Calculated properties

HgOS in P1, triclinic; r2SCAN+rVV10; heat of formation -0.73 eV per atom
indium monosulfide (InS) in R3m, rhombohedral; HSE06; computed band gap 1.65 eV; vs experiment: InS (Pnnm): band gap 1.9 eV (single crystal, 300 K, optical measurements)